Simulation summary

| Formula | Symmetry | System | Method | Remark | top zone-centre optical mode [cm⁻¹] | measured |
|---|---|---|---|---|---|---|
| Al<sub>3</sub>CoGe<sub>2</sub>Sc<sub>3</sub> | P-62m | +1.5% (10-10) biaxial strain, out-of-plane dimension fixed | GGA-PBEsol | without LO-TO splitting | 377 | - |
| Hg4MgSe4Te | Imm2 | - | GGA-PBEsol | without LO-TO splitting | 275 | - |
| Bi<sub>3</sub>InS<sub>6</sub> | R3m | (0001) biaxial strain, ε = +4.5% | PET-MAD-S 1.6+D3(BJ) (machine-learned potential) | without LO-TO splitting | 253 | - |
| L12 NbRu<sub>3</sub> | - | - | PET-OMat-S (machine-learned potential) | without LO-TO splitting | 194 | - |
| half-Heusler GePtTi | - | +1.5% uniaxial deformation along [110] | GGA-PBEsol | without LO-TO splitting | 248 | - |
| MgV2O6 | C2/m | - | GGA-PBEsol | without LO-TO splitting | 1009 | highest zone-centre phonon 925 cm⁻¹ (powder, Raman) |
| NiSnF6 | R-3 | -3% uniaxial strain along [0001], other dimensions held | vdW-DF-C09 | doubtful: it relaxed to a cell whose proportions differ from the given one's by over 8%; without LO-TO splitting | 544 | - |
| MoNiO<sub>3</sub> | R-3 | (0001) biaxial strain, ε = +2% | r²SCAN | without LO-TO splitting | 636 | - |
| CsS<sub>2</sub>Sc | P6<sub>3</sub>/mmc | under an applied pressure of 1.5 GPa | r²SCAN | without LO-TO splitting | 372 | - |
| ClCsHORb | P1 | (001) biaxial strain, ε = +1.5% | GAM | without LO-TO splitting | 3863 | - |
| MoAu2 | Fd-3m | - | GGA-PBEsol | without LO-TO splitting | 296 | - |
| BaNa<sub>2</sub>S<sub>4</sub>Si | I-42m | - | r²SCAN | without LO-TO splitting | 504 | - |
| Ca<sub>4</sub>O<sub>5</sub>Zn | I4 | +3.6% [001]/[110] shear strain | GGA-PBEsol | without LO-TO splitting | 440 | - |
| Cu<sub>2</sub>MgY | P6<sub>3</sub>/mmc | - | PET-OMat-S (machine-learned potential) | without LO-TO splitting | 265 | - |
| F<sub>2</sub>HfO<sub>6</sub>P<sub>2</sub> | P-3m1 | - | SevenNet-l3i5+D3(BJ) (machine-learned potential) | without LO-TO splitting | 1123 | - |
| Mg2Zn3STe4 | R3m | - | GGA-PBEsol | without LO-TO splitting | 313 | - |
| CaPt<sub>2</sub>Y | P4/mmm | -1.5% uniaxial deformation along [001] | GGA-PBEsol | without LO-TO splitting | 244 | - |
| ScMo5 | P4/mmm | - | PET-MAD-S 1.6 (machine-learned potential) | without LO-TO splitting | 255 | - |
| Al2WO6 | P-31m | at 10 GPa | GGA-PBEsol | without LO-TO splitting | 901 | - |
| CaNb<sub>2</sub>O<sub>6</sub> (calcium metaniobate) | C2/m | (001) biaxial strain, ε = +0.5% | r²SCAN | without LO-TO splitting | 862 | unstrained CaNb2O6 (Pbcn): highest zone-centre phonon 904 cm⁻¹ (powder, FT-Raman at room temperature) |
| As<sub>2</sub>BrLaO<sub>4</sub> | P4/mmm | - | r²SCAN | without LO-TO splitting | 532 | - |
| Al<sub>2</sub>As<sub>5</sub>BGaIn | Cm | (001) biaxial strain, ε = +1% | HSE | without LO-TO splitting | 600 | - |
| SbTe<sub>5</sub> | P2/m | (001) biaxial strain, ε = +2% | HSE | without LO-TO splitting | 152 | - |
| hcp hafnium | - | (10-10) biaxial strain, ε = +0.5% | PET-MAD-S 1.6 (machine-learned potential) | without LO-TO splitting | 106 | - |